DFT results

compound  space group  method  average volume per atom [Å³/atom]  experiment
cadmium palladium indium telluride CdPdIn2Te4  #121  r2SCAN+rVV10  33.1  -
Sc12Co4IrSn intermetallic  #71  r²SCAN  19.5  -
zinc indium sulfide ZnInS2  #164  r2SCAN+rVV10  21.6  -
ScPd5Sn intermetallic  #123  r²SCAN  17.1  -
zirconium oxide Zr4O3  #166  PBEsol  15.3  -
Zr2Bi intermetallic  #139  r2SCAN+rVV10  23.6  -
BaFeO2F  #152  HSE06  13.3  -
Zr20Sb12N3I  #162  r²SCAN  20.8  -
cesium scandium titanium sulfide CsSc13Ti6S32  #10  r2SCAN+rVV10  24.8  -
cesium scandium oxide CsScO2  #129  r2SCAN+rVV10  18.9  -
sodium indium telluride NaInTe2  #166  r2SCAN+rVV10  29.7  NaInTe2 (I4/mcm): volume 31.53 Å³/atom (diffraction)
CuGePSe  #160  r²SCAN  20.3  -